Simulation summary

## BaFe2PAs (No. 107), (100) surface, 3.8 Å thin film
DFT-LDA results
WF: 4.53 eV

## C54 TiGe2 (No. 70), (010) surface, 10.8 Å thin film
DFT (PBE) results
WF: 4.54 eV

## Hf2SnS6, neutral vacant sulfur site (Va_{S}) (next to 3 Hf) in a sheet, cell size N_atoms = 27
r2SCAN meta-GGA results
remark: doubtful
WF: 5.21 eV

## MgIn (No. 123), (110) surface, 6.9 Å thin film
DFT (PBEsol) results
WF: 3.91 eV

## BP, substitutional sulfur on the phosphorus site (S_{P}) in a sheet, substituted fraction x = 1/16
MS2 results
WF: 3.84 eV

## ordered AlAs0.5Sb0.5 (No. 160), (11-20) surface, 6.3 Å thin film
DFT (PBEsol) results
WF: 5.10 eV

## CSi3 (P3m1), (11-20) surface, 8.5 Å film
DFT (PBEsol) results
WF: 4.79 eV

## B2 PdAl, (110) surface, 4.4 Å thin film
DFT (PBE) results
WF: 4.78 eV

## TiSi, film, in (010) orientation,, t ≈ 8 Å, outermost Ti atoms replaced with Zr
DFT (PBE) results
WF: 3.30 eV

## face-centered cubic Mg, (311) surface, 8.1 Å thin film
r2SCAN+D4 results
WF: 3.69 eV
measured: Mg (phase not stated): work function 3.66 eV (relatively uncertain value, photoemission)

## CaAg (No. 63), (010) surface, 17.1 Å thin film
DFT-LDA results
WF: 1.90 eV

## TiWGe2Si2 (No. 5), (100) surface, 8.3 Å thin film
r2SCAN meta-GGA results
WF: 4.46 eV

## CdI2-type NiTe2, (10-10) surface, 10.0 Å thin film
DFT (PBE) results
WF: 4.72 eV
measured: NiTe2 (P-3m1): work function 4.5 eV (single crystal, (0001) face, 300 K, low-energy cutoff in two-photon photoemission)

## PtFe, film, in (110) orientation,, ~8 Å thick
r2SCAN meta-GGA results
WF: 4.93 eV

## TiMo4 (No. 87), (110) surface, 10.0 Å thin film
DFT (PBE) results
WF: 3.88 eV

## Tc (Fm-3m), (001) surface, 15.5 Å film
DFT (PBE) results
WF: 4.50 eV
measured: Tc (P63/mmc): work function 4.88 eV (polycrystal)

## ZrSeTe, sheet
r2SCAN meta-GGA results
WF: 4.91 eV

## ZrVC2 (No. 166), (11-20) surface, 6.2 Å thin film
DFT (PBEsol) results
WF: 3.54 eV

## RuIr, film, in (0001) orientation,, approximately 9 Å in thickness, {0001}-oriented in the parent hexagonal frame, rhodium in place of the outermost iridium
DFT-LDA results
WF: 5.49 eV

## Ti2AlSi3 (No. 38), (010) surface, 7.2 Å thin film
DFT (PBE) results
WF: 4.19 eV

## CrNbC2, (11-20) film, about 7 Å thick (on the ordered crystal's own axes), with Zr for the outermost Cr
DFT (PBE) results
remark: doubtful
WF: 3.41 eV

## SnPbGe2 (No. 156), (11-20) surface, 6.7 Å thin film
PBE+D3(BJ) results
WF: 4.68 eV

## Ge2SbAuTe5 (P3m1), (11-20) surface, 8.5 Å film
DFT (PBEsol) results
WF: 4.59 eV

## NbWGe2Si2 (No. 12), (100) surface, 8.1 Å thin film
r2SCAN meta-GGA results
WF: 4.34 eV

## dhcp Co, (0001) surface, 9.9 Å thin film
r2SCAN meta-GGA results
WF: 5.06 eV
measured: Co (hcp, P63/mmc): work function 5.1 eV ((0001) face, 300 K, photoemission)

## CoNi2Si6 (No. 71), (110) surface, 9.3 Å thin film
DFT (PBEsol) results
WF: 4.98 eV

## ThCr2Si2-type LaCo2P2, (101) surface, 3.5 Å thin film
DFT (PBEsol) results
WF: 4.53 eV

## MnCuZn2 (No. 123), (110) surface, 5.8 Å thin film
DFT-LDA results
WF: 4.09 eV

## rock salt ZrN (No. 225), (110) surface, 4.8 Å thin film
DFT-LDA results
WF: 3.44 eV
measured: ZrN (Fm-3m): work function 3.9 eV

## Ta6C2N (No. 149), (11-20) surface, 10.8 Å thin film
DFT (PBE) results
WF: 3.65 eV

## ThPd (No. 62), (001) surface, 8.7 Å thin film
DFT (PBEsol) results
WF: 3.18 eV

## WSSe (No. 160), ultrathin sheet, 4 layers thick
optB86b-vdW results
remark: doubtful
WF: 3.47 eV